First-principles data

GGA-PBEsol predicts that Al5PAsSb3 in Imm2 (at 3 GPa) (remark: doubtful) has a static dielectric constant κ of 12.4.
PET-OMat-S (machine-learned potential) predicts that Li2ZnGeSe4 in I-42m has an atomic volume of 23.7 Å3/atom. Experimentally, Li2ZnGeSe4 (Pc) has a volume of 23.15 Å³/atom (296 K, diffraction).
HSE gives ordered YIn1.5Al1.5 in Pmmm, orthorhombic a calculated electronic band gap of 0.00 eV.
DD-RSH-CAM gives BeZn3Se4 in P-4m2 a calculated electronic band gap of 3.43 eV.
PET-MAD-S 1.6 (machine-learned potential) predicts that Rb2AsCl5 in I4mm, tetragonal has a min. optical phonon freq. at Γ (imag. as negative) of 46.95 cm⁻¹.
GGA-PBEsol gives NaMg2AlTe4 in I-42m a bulk elastic modulus of 31 GPa.
r²SCAN predicts that rhombohedral potassium metaniobate (ε_[1-100] = +1.5%, uniaxial) has an atomic volume of 13.1 Å3/atom. In the lab, unstrained KNbO3 (P4mm) shows a volume of 12.98 Å³/atom (diffraction).
BEEF-vdW gives ordered Sn0.5Ge0.5Se2 in C2/m, monoclinic a min. optical phonon freq. at Γ (imag. as negative) of 66.17 cm⁻¹.
HSE predicts that Ag2CuTaTe4 in P-42m, tetragonal (at p = 1.5 GPa) has a calculated lowest direct band-gap energy E_dir of 2.258 eV.
LAK predicts that In4BiSb3 in P-43m, cubic (+2.4% [001] uniaxial strain, lateral dimensions fixed) has a calculated electronic band gap of 0.00 eV.
r²SCAN gives zinc-blende ZnSe in F-43m, cubic (ε_[110] = +2.25%, uniaxial) an E(ε) − E(0) of 2.832 meV atom⁻¹ and a σ (uniaxial, tension positive) of 1.760 GPa.
HISS+SOC gives BaLuTe2 in R-3m a calculated electronic band gap of 0.00 eV.
HSE predicts that TaV3Pt4 in I4/mmm has a bulk elastic modulus of 270 GPa.
r2SCAN+rVV10 gives Ga3AlP2Sb2 in Cmm2 (+1.5% uniaxial strain along [001]) an E(ε) − E(0) of 1.375 meV atom⁻¹ and a σ (uniaxial, tension positive) of 1.222 GPa.
SevenNet-l3i5 (machine-learned potential) gives ordered Cd0.6Zn0.4Se0.4S0.4Te0.2 in Imm2, orthorhombic a Voigt–Reuss–Hill shear modulus of 17.27 GPa, an aggregate Young's modulus Y (VRH) of 46.53 GPa, a highest Γ-point phonon frequency of the simulation cell of 282.4 cm⁻¹, an energy relative to the composition-weighted average of Cd3Zn2Se4Te and Cd3Zn2S4Te in their Imm2 forms of -2.014 meV atom⁻¹, a ν_H of 0.347 and a longitudinal sound velocity v_l (polycrystalline) of 3.816 km s⁻¹.
r²SCAN predicts that SnSi2 in Imm2, orthorhombic (cell parameters taken from GeSi2) has a mean distance to the closest neighbouring atom of 2.314 Å and an average Sn-site bond length (4 nearest neighbors) of 2.457 Å.